Task: estimate the AM05 result for SrBi2ZrO6 [R3].
Answer: volume 16 Å³/atom

Task: estimate the r²SCAN result for Co₂TiGe [I4/mmm].
Answer: volume 12 Å³/atom

Experimentally, unstrained BN (F-43m) has a volume of 5.91 Å³/atom (diffraction).
Q: What does rev-vdW-DF2 give for BN [P-6m2] (-3% uniaxial strain along [1-100])?
A: The volume is 9 Å³/atom.

Q: What does PBEsol give for W2N [P63/mmc] (+4.5% biaxial strain in the (10-10) plane)?
A: The volume is 13 Å³/atom.

Task: estimate the PET-MAD-S 1.6 (machine-learned potential) result for Zr₃C₂ [P3̄m1] (ε_biax = -1.5% in the (112̄0) plane).
Answer: volume 16 Å³/atom

In experiments on Co (P63/mmc), the volume is 11.08 Å³/atom (diffraction).
Task: estimate the PET-OMat-S (machine-learned potential) result for hcp Co [P63/mmc].
Answer: volume 11 Å³/atom

Task: estimate the PBEsol result for AlGa₄PAs₄ [R3m].
Answer: volume 22 Å³/atom

Task: estimate the BEEF-vdW result for Y2La2O [P4/mmm].
Answer: volume 26 Å³/atom